* Au2AsPO8 (C2), ε_[010] = +1.2%, uniaxial: PBEsol static k value 6.0
* TiHf2O6 (P-31m): PBEsol (remark: doubtful: two programs disagree under PBEsol) static k value 152.7
* Ca3MgO4 (Cmmm), ε_[001] = -1.6%, uniaxial: PBEsol static k value 18.1 [expt.: Ca3MgO4 (alloy, Fm-3m): static permittivity 10 (film, 15 nm, capacitance-voltage)]
* CsCuSe (Cmcm), +1.2% uniaxial strain along [100]: PBEsol static k value 8.0